DFT results

Compound & Space group & System & Method & Remark & Result & experiment \\
\hline
CaV$_4$O$_9$ & P4/n, #85 & - & r2SCAN & - & shear modulus 46 GPa; Young's modulus 112 GPa & - \\
OsSe$_2$ & Pnnm, #58 & - & HSE06 & - & theoretical band gap 0.94 eV & - \\
Zn$_2$VN$_3$ & Cmc2$_1$, #36 & - & a search for surface states (r²SCAN) & - & theoretical semilocal surface band gap 1.42 eV & - \\
Cs$_2$Mn$_2$Cl$_7$ & Cmmm, #65 & - & r²SCAN+U+rVV10 & - & density 3.13 g/cm³; energy above competing phases 103 meV/atom; states at Fermi level 0.07 per eV per atom & - \\
MoRu$_3$ & P$\bar{6}$m2, #187 & isolated In solute atom & r2SCAN & - & heat of solution of In 0.47 eV; heat of solution of In at saturation 0.78 eV; change of volume by one atom of In 5.7 Å³ & - \\
Fe$_7$Ga & I4/mmm, #139 & - & r2SCAN & - & magnetic moment 2.23 μB per atom & - \\
CrO$_2$F$_2$ & P2$_1$/c, #14 & - & r²SCAN+rVV10 & - & volume 12.2 Å³ per atom & volume 12.49 Å³/atom (153 K, diffraction) \\
Mg$_2$GeSiN$_4$ & Pmn2$_1$, #31 & - & r²SCAN+rVV10 & - & bulk modulus 176 GPa & - \\
Ti$_6$SiC$_4$ & P6$_3$/mmc, #194 & - & r2SCAN & - & shear modulus 91.5 GPa; Young's modulus 235 GPa & - \\
Zr10AlSb6O & P-31m & - & r2SCAN & - & formation energy -0.91 eV per atom & - \\
Zr$_6$FeBi$_2$(21$\bar{3}$0) slab & P$\bar{6}$2m, #189 & - & r2SCAN & - & surface energy 1.33 J/m² & - \\
MnCr$_8$Hf$_7$F$_{48}$ & P$\bar{1}$, #2 & - & r²SCAN+U & the magnetic order is undecided & largest atomic moment 4.22 μB; magnetisation 0.42 T; size of the spin polarisation at Fermi level 100 %; lead of parallel spins over the best other order 0.0 meV per magnetic atom & - \\
perovskite NaMgF$_3$ & Pnma, #62 & - & r²SCAN+rVV10 & - & magnetic moment 0.00 μB per atom & - \\
Zr9O2N4 & P-3c1 & - & r2SCAN & - & formation energy -1.84 eV per atom & - \\
K$_2$GeAs$_2$(0 1 0) slab & Ibam, #72 & - & RPBE & on (010), C nearest to K, O to As and K & energy of CO2's fragments side by side in RPBE 1.28 eV & - \\
CsMgI$_3$ & P6$_3$/mmc, #194 & - & HSE06 & - & theoretical least direct gap 4.19 eV; theoretical band gap with spin-orbit coupling 3.95 eV & band gap 4.8 eV (CsNiCl3 type, approximate value) \\
Sc$_5$ZrN$_4$ & C2/m, #12 & neutral N vacancy ($\mathrm{V_{N}}$) & r2SCAN & - & change of the net moment by a vacancy 0.00 μB & - \\
ordered InAs$_{0.75}$P$_{0.25}$ & Pmm2, #25 & Sb-for-In substitution ($\mathrm{Sb_{In}}$) & a hydrogen-like model (on r²SCAN+rVV10's band mass) & a hydrogen-like estimate & defect's donor level by DD-RSH-CAM, below the conduction-band bottom 0.00 eV; defect's deepest level by DD-RSH-CAM, from the nearer band edge 0.02 eV & - \\
Pb4(CO3)I6·H2O & P21/m & (001) surface & HSE06, with the vacuum from r²SCAN+rVV10 & - & ionisation energy by HSE06 5.87 eV; electron affinity by HSE06 3.01 eV & - \\
KHoSe$_2$(10$\bar{1}$4) slab & R$\bar{3}$m, #166 & - & the study of adsorption in HSE06 (starting from r²SCAN+rVV10's structures) & - & adsorption energy of CO by HSE06 -0.40 eV & - \\
ZrTaS4 & P2/m & - & optB86b-vdW & - & magnetic moment 0.00 μB per atom & - \\
FeB$_2$(2 1 0) slab & Pnma, #62 & - & RPBE & on (210), next to B and Fe, at a higher saddle than the lowest, with the bond at 1.94 Å & transition-state energy for splitting N2 in RPBE 1.46 eV & - \\
CdSn2As2 & I41/amd & (001) surface & r²SCAN+rVV10 & - & surface energy 0.55 J/m² & - \\
ordered AlAs$_{0.5}$P$_{0.5}$ & P$\bar{4}$m2, #115 & F interstitial ($\mathrm{F_{i}}$) & the study of a defect in HSE06 (in r²SCAN's lattice) & - & defect's donor level by HSE06, below the conduction-band bottom 1.45 eV; defect's acceptor level by HSE06, above the valence-band top 0.47 eV; defect's deepest level by HSE06, from the nearer band edge 0.47 eV & - \\